rhombohedral Ti3MoB4 (R-3m) | GGA-PBEsol | volume per atom 11 Å^3/atom
monoclinic CrTi2NbN4 (C2/m) | GGA-PBEsol | volume per atom 9 Å^3/atom
orthorhombic ZrPtSi (Pnma), +2% axial strain in the [001] direction | r²SCAN+SOC | volume per atom 16 Å^3/atom; vs experimental value: unstrained ZrPtSi (Pnma): volume = 16.17 Å³/atom (295 K, diffraction)
tetragonal Ni8In (I4/mmm), spin-unpolarized | GGA-PBEsol | volume per atom 11 Å^3/atom
orthorhombic dimagnesium titanate (Imma), pressurized to 8 GPa | MACE-MPA-0 (machine-learned potential) | volume per atom 10 Å^3/atom
ScRhGe (P-62m), -0.8% uniaxial strain along [11-20] | HSE | volume per atom 16 Å^3/atom
orthorhombic HoSCl (Pmmn) | CHGNet 0.3.0+D3(BJ) (machine-learned potential) | volume per atom 26 Å^3/atom
tetragonal MgLi2SnS4 (P-42m) | GGA-PBEsol | volume per atom 22 Å^3/atom